Pb<sub>3</sub>S<sub>2</sub>Te (#164), P3m1 ordered phase, 17% dissimilar pairs | DFT-PBEsol | heat of formation: -0.48 eV/atom
monoclinic Cu<sub>2</sub>SiS<sub>3</sub> | hybrid DFT (HSE06) | computed direct band gap: 2.519 eV | m<sub>h</sub>* (harmonic average over directions): 0.760 m_0 [lab value: band gap = 2.56 eV (powder)]